DFT results

At the r²SCAN level, tetragonal Be5Al3B4 in I-42m, no. 121 shows a mean atomic volume of 10 Å^3/atom.
At the r²SCAN level, tetragonal LaNi2Sb2 in P4/nmm, no. 129 shows a mean atomic volume of 20 Å^3/atom.
According to r2SCAN+rVV10, Li2Sn5 in P4/mbm has a mean atomic volume of 23 Å^3/atom. When Li2Sn5 (P4/mbm) is measured, the volume is 23.56 Å³/atom (diffraction).
According to r²SCAN, orthorhombic Na4Mo3O10Cl2 in Fmm2, no. 42 has a mean atomic volume of 15 Å^3/atom.
At the r²SCAN level, cubic Mg2PdGa in F-43m, no. 216 shows a mean atomic volume of 16 Å^3/atom.
According to r2SCAN+rVV10, K3SbTe4 in I-43m has a mean atomic volume of 38 Å^3/atom.
At the r²SCAN level, tetragonal CaAg2As2 in I4/mmm, no. 139 shows a mean atomic volume of 21 Å^3/atom.
According to r²SCAN, rutile-type IrO2 has a mean atomic volume of 11 Å^3/atom. As measured, IrO2 (P42/mnm) has a volume of 10.68 Å³/atom (diffraction).
At the r2SCAN+rVV10 level, orthorhombic NaBe2(BO3)F2 in Ccc2, no. 37 shows a mean atomic volume of 14 Å^3/atom. In the lab, NaBe2(BO3)F2 (C2) shows a volume of 10.66 Å³/atom (diffraction).
At the r2SCAN+rVV10 level, SnOBr2 in Immm shows a mean atomic volume of 24 Å^3/atom.
According to r²SCAN, Ra3Ir4Ge4 in I-43m has a mean atomic volume of 23 Å^3/atom.
At the r²SCAN level, monoclinic TiPN3 in C2/c, no. 15 (spin polarization neglected) shows a mean atomic volume of 10 Å^3/atom.
According to PBE, ThZrSn in I4/mmm has a mean atomic volume of 28 Å^3/atom.
At the r2SCAN+rVV10 level, orthorhombic EuCuCl4 in Fddd, no. 70 shows a mean atomic volume of 25 Å^3/atom.
At the r²SCAN level, tetragonal LiAu2Ga in P4/mmm, no. 123 shows a mean atomic volume of 16 Å^3/atom.
According to r²SCAN, Sr2CuCoO5 in I4mm has a mean atomic volume of 13 Å^3/atom.
According to PBEsol, trigonal LaGeAsO6 in P312, no. 149 has a mean atomic volume of 12 Å^3/atom.
At the r²SCAN level, tetragonal Y2RuIn in P4/mmm, no. 123 shows a mean atomic volume of 23 Å^3/atom.
At the HSE06+D3 level, tetragonal NH4InCl4 in I41/a, no. 88 shows a mean atomic volume of 18 Å^3/atom.
According to r²SCAN, SrPd3H2 in R-3m has a mean atomic volume of 14 Å^3/atom.
At the r²SCAN level, YF3 in P-3m1 shows a mean atomic volume of 15 Å^3/atom. When YF3 (Pnma) is measured, the volume is 11.96 Å³/atom (diffraction).
At the r²SCAN level, PdAgH2 in R-3m (no spin) shows a mean atomic volume of 10 Å^3/atom.
According to r²SCAN, tetragonal CaOsSi in P4/nmm, no. 129 has a mean atomic volume of 20 Å^3/atom.
According to r²SCAN, trigonal MgAgAlSb2 in P3m1, no. 156 has a mean atomic volume of 25 Å^3/atom.
According to PBEsol, cubic Li2AlSb in F-43m, no. 216 has a mean atomic volume of 20 Å^3/atom.
At the r²SCAN level, RaPt2O4 in I41/a shows a mean atomic volume of 16 Å^3/atom.
At the r2SCAN+rVV10 level, monoclinic Cs2AgAuI4 in Cm, no. 8 shows a mean atomic volume of 42 Å^3/atom.
According to r²SCAN, hexagonal YNi3Ge2 in P6/mmm, no. 191 has a mean atomic volume of 15 Å^3/atom.
At the r2SCAN+rVV10 level, monoclinic KSbS2 in P21/c, no. 14 shows a mean atomic volume of 30 Å^3/atom.
According to r²SCAN, Ni2CuBe2Si in P-3m1 has a mean atomic volume of 10 Å^3/atom.
According to r2SCAN+rVV10, tetragonal ZnAl2GeN4 in I-42m, no. 121 has a mean atomic volume of 11 Å^3/atom.
According to r²SCAN, tetragonal LaMgAs in P4/nmm, no. 129 has a mean atomic volume of 27 Å^3/atom.